Sc₂In₂AlGaN₆ (Pm) / GGA-PBE / ρ_calc: 6.151 g cm⁻³ / avg. NN distance rNN: 2.179 Å / lattice parameter a: 5.537 Å / b-axis length: 3.178 Å / c-axis length: 7.675 Å / conventional-cell β: 90.19 degrees
Ru2P (Pnma) / GGA-PBEsol / volume: 12.9 Å³ per atom [experiment: volume 13.09 Å³/atom (diffraction)]
alpha-Al₂O₃ (R3̄c), Sn on the Al site (Sn(Al)), 1 in 16 / mBJ / total spin magnetic moment of the cell: 1 μB / maximum spin magnetic moment on a single atom: 0.414 μB
Mg₅ZnO₆, (100) slab, about 13 Å thick / GGA-PBEsol / ionization energy: 5.06 eV
SnSi2Ge3 (I-4m2) / RPBE / electron effective mass m*: 0.15 m₀
ordered Sn₀.₅Ge₀.₅Se (Pmc2₁), two-dimensional (2D) nanosheet, 2 layers / rev-vdW-DF2 (remark: doubtful) / ionization energy: 4.92 eV
Al4AsP3 (P-43m) / PET-OMAD-S+D3(BJ) (machine-learned potential) / polycrystalline longitudinal elastic wave velocity vl: 6.987 km/s / polycrystalline shear wave velocity: 3.784 km/s / Debye temperature (elastic): 459.4 K
ordered PbSnSTe₀.₇₅Se₀.₂₅ (R3m) / GGA-PBEsol / formation energy per atom: -0.41 eV atom⁻¹
ordered Sn₀.₂₅Ge₀.₇₅ (P3m1), neutral Ge-site vacancy (V(Ge)) (next to 4 Ge), 36-atom cell, Ge-rich / PET-OMat-S (machine-learned potential) / E_f: 1.39 eV
BN, (110) slab, about 8 Å thick, with In for the outermost B / GGA-PBEsol / N(E) within ~0.2 eV of EF: 0.261 states/eV per atom
Sr₂Sb₂BiP (Imma) / MACE-MPA-0 (machine-learned potential) (remark: doubtful: the cell and its end members may not have kept one structure) / SrSbP–SrSbBi mixing energy (P4/nmm endmembers as reference): 32.01 meV/atom
Ti₂MnB₆ (R3̄m) / r2SCAN+rVV10 / total magnetic moment per atom: 0.34 μ_B/atom
TaMoN₂, (101̄0) slab, about 8 Å thick, with As for the outermost N / GGA-PBEsol / N(E) within ~0.2 eV of EF: 0.565 states/eV per atom
ZrSnS₂Se₂ (P3m1), neutral Se-on-S antisite defect (Se(S)) (next to 3 Zr), 24-atom cell, from the pure elements / PBE+D3(BJ) / E_f: 0.49 eV
Al₂GaB₃N₃P₃ (P6̄2m) / PBE+D3(BJ) / formation energy per atom: -0.33 eV atom⁻¹
Al3PAsSb (P3m1), neutral Sb vacancy, 24-atom cell / GGA-PBEsol / maximum spin magnetic moment on a single atom: 0.079 μB
NbWSe₂Te₂ (P6̄m2), Sb on the Te site (Sb(Te)), 12.5% Sb / r2SCAN+D3(BJ) / lattice parameter a: 3.398 Å / c-axis length: 14.02 Å / mean dopant–neighbour distance over the 3 closest atoms: 2.894 Å / change in cell volume per atom: -1.089 %
HfSSe (Pm), neutral Se-on-S antisite defect (Se(S)) (site 3 of 4), 24-atom cell / PBE+D3(BJ) / average displacement of first-nearest-neighbor atoms away from the defect site: 0.024 Å / displacement d_max of the most displaced host atom: 0.028 Å
ordered Sb₂Se₁.₅S₁.₅ (C2/m) / PET-MAD-S 1.6+D3(BJ) (machine-learned potential) / Voigt–Reuss–Hill shear modulus: 19.98 GPa / Hill-averaged Young's modulus: 50.59 GPa / highest phonon frequency at q = 0 for the cell used in the calculation: 262.2 1/cm / Poisson's ratio (Voigt–Reuss–Hill average): 0.266
RuCuAl₄ (P4/mmm) / GGA-PBEsol / N(E) within ~0.4 eV of EF: 0.371 states/eV per atom
ordered SnSi₁.₅Ge₀.₅C₂ (Cm), neutral C-site vacancy (V(C)) (site 2 of 4), 30-atom cell, from the pure elements / TPSS (remark: doubtful: it includes the strain energy of another functional's geometry) / E_f: 0.98 eV
Cr2AsSb (P-6m2), (11-20) surface, 5.7 Å film / BLYP / calculated energy band gap: 0.00 eV
TiAgAl₂ (P4/mmm), neutral Ag-site vacancy (V(Ag)), 32-atom cell, from the pure elements / r²SCAN / E_f: 0.55 eV
LiGaS₂ (R3m), Hg on the Li site (Hg(Li)), 1 in 7 / PBE+D3 / calculated largest Eg near the Fermi energy: 0.369 eV / calculated electronic gap between occupied and empty levels: 0.000 eV [experiment: undoped LiGaS2 (Pna21): band gap 3.93 eV (300 K, optical absorption)]
Ti₅Ga₄ (P6₃/mcm), Pb on the Ga site (Pb(Ga)) (9-fold site), 1 in 16 / PET-MAD-S 1.6 (machine-learned potential) / ΔE_sub: 0.79 eV
marcasite-type FeP₂(010) surface, 8.4 Å film / GGA-PBEsol (remark: doubtful) / avg. NN distance rNN: 2.188 Å / film thickness measured between the outermost atomic centers: 7.209 Å / closest atom–atom distance: 2.118 Å
MgGeO₃ ilmenite(112̄0) surface, 4.9 Å film / HSE06@PBE / calculated energy band gap: 4.48 eV [experiment: bulk MgGeO3 (Pbca): optical gap 5.68 eV (polycrystal, 295 K, diffuse reflectance)]
Sn6Ge3PbSi2 (C2) / RPBE / N(E) within ~0.4 eV of EF: 0.081 states/eV per atom
WMo₂S₃Se₃ (Cm), two-dimensional (2D) nanosheet, 1 layer / PBE+D3(BJ) / energy of cleavage: 0.57 J/m²
Ti₃CN₂ (Immm) / PET-OMAD-S (machine-learned potential) / volume: 9.5 Å³ per atom
Li4MgZnSiGeO8 (Pm) / vdW-DF / formation energy per atom: -2.44 eV atom⁻¹
Al7SnSe6S2 (P3m1), close pair / rVV10 (remark: doubtful: the reference from which the result counts may be unsound) / E(pair) − E(isolated defects): -0.293 eV